## NaLiH2S2 [C2]
DFT-PBEsol results
volume: 18.0 Å³/atom

## Ag2Bi2O2SSe [P4mm]
rVV10 results
volume: 19.3 Å³/atom

## BaSr2Cu3O6 [C2/m]
DFT-r2SCAN results
volume: 13.8 Å³/atom

## Ca₂MgPd₂ [Immm], +2.4% (001) biaxial strain
DFT-HSE06 results
volume: 23.7 Å³/atom

## SrO₂ (strontium dioxide) [I4/mmm]
DFT-PBEsol results
volume: 13.6 Å³/atom
experiment: volume = 13.76 Å³/atom (diffraction)

## SnGe [P3m1], +1.5% biaxial strain in the (11-20) plane
MACE-MPA-0+D3(BJ) (machine-learned potential) results
volume: 28.4 Å³/atom

## NaLi₂AcP₂ [P3̄m1]
DFT-HSE06 results
volume: 20.1 Å³/atom

## CaLa₂AgAl₃Ge₂ [Amm2]
DFT-PBEsol results
volume: 22.0 Å³/atom

## Cs₃Au₃P₂ [R3̄m], ε_[112̄0] = +2.25%, uniaxial
rev-vdW-DF2 results
volume: 32.6 Å³/atom

## Na3SH [Pm-3m]
SCAN+rVV10 results
volume: 16.6 Å³/atom

## ZnLuGaSe₂STe [P1]
optB88-vdW results
volume: 27.3 Å³/atom

## Ir₄Co [R3̄m]
HISS results
volume: 13.7 Å³/atom

## SrHgSi [P63/mmc], +2.4% uniaxial strain along [0001]
PET-MAD-S 1.6 (machine-learned potential) results
volume: 26.4 Å³/atom

## YCa₂SbO₆ [R3]
SevenNet-0 (machine-learned potential) results
volume: 13.9 Å³/atom

## Cs₂SrMnBr₆ [Fm3̄m]
DFT-HSE06 results
volume: 37.0 Å³/atom

## Hf₂N₂S [Immm]
DFT-r2SCAN results
volume: 16.4 Å³/atom